r2SCAN meta-GGA predicts that Na substituting for Ca in cubic antiperovskite Ca3GeO (Pm-3m) (1 in 24) has a unit-cell parameter a of 4.708 Å and a per-atom volume change ΔV/V_0 of -0.521 %. r2SCAN meta-GGA gives Li3VOF5 (P1) a unit-cell parameter a of 4.933 Å, a lattice parameter b of 4.940 Å and a lattice constant c of 5.152 Å. HSE06 hybrid DFT gives PdF4 (I41md) a unit-cell parameter a of 6.578 Å and a lattice constant c of 6.049 Å. HSE06 hybrid DFT predicts that Ba-site Pb (9-fold site) in Ba4Hf3O10 (I4/mmm) (1 in 8) has a unit-cell parameter a of 4.153 Å, a lattice constant c of 29.95 Å and a per-atom volume change ΔV/V_0 of -0.458 %. DFT (PBEsol) predicts that Si-site Sb (next to 1 Ge and 3 Si) in ordered Sn0.25Si0.25Ge0.5 (P3m1) (1 in 8) has a unit-cell parameter a of 4.124 Å, a lattice constant c of 13.68 Å, a mean dopant-site bond length (CN = 4) of 2.666 Å and a per-atom volume change ΔV/V_0 of 2.285 %. r2SCAN meta-GGA gives In-site Ir in corundum-type diindium trioxide (R-3c) (1 in 12) a unit-cell parameter a of 5.495 Å, a lattice constant c of 14.46 Å, a mean dopant-site bond length (CN = 6) of 2.087 Å and a per-atom volume change ΔV/V_0 of -1.136 %. HSE06+D3 gives orthorhombic silicon diarsenide (Pbam) a unit-cell parameter a of 10.30 Å, a lattice parameter b of 15.13 Å, a lattice constant c of 3.633 Å, a density of 4.175 g cm⁻³, an average nearest-neighbor distance ⟨d_NN⟩ of 2.374 Å and an average spacing between neighboring layers of 7.564 Å. Experiment gives it a = 10.37, b = 14.53, c = 3.64 Å (on the paper's own axes) and a density of 4.3 g/cm³. r2SCAN meta-GGA gives N-site F in rock-salt yttrium(III) nitride (12.5% F) a unit-cell parameter a of 4.891 Å, a mean dopant-site bond length (CN = 6) of 2.523 Å and a per-atom volume change ΔV/V_0 of -0.302 %. r2SCAN meta-GGA predicts that Sc2AsTe (R-3m) has a unit-cell parameter a of 3.982 Å and a lattice constant c of 20.04 Å. HSE06 hybrid DFT predicts that Ni substituting for Si in MgSiO3 post-perovskite (Cmcm) (1 in 6) has a unit-cell parameter a of 2.696 Å, a lattice parameter b of 9.085 Å, a lattice constant c of 6.666 Å, a mean dopant-site bond length (CN = 6) of 1.860 Å and a per-atom volume change ΔV/V_0 of 1.016 %. r2SCAN meta-GGA predicts that Ag-site Cd (site 1 of 3) in Ag6Cu (I4/mmm) (1 in 30) has a unit-cell parameter a of 2.888 Å, a lattice constant c of 27.73 Å, a mean dopant-site bond length (CN = 12) of 2.920 Å and a per-atom volume change ΔV/V_0 of 0.485 %. r2SCAN meta-GGA gives Ni-site Fe in Sc3Ru2Ni (P4/mmm) (1 in 4) a unit-cell parameter a of 3.222 Å, a lattice constant c of 9.370 Å, a mean dopant-site bond length (CN = 14) of 2.950 Å and a per-atom volume change ΔV/V_0 of 0.990 %.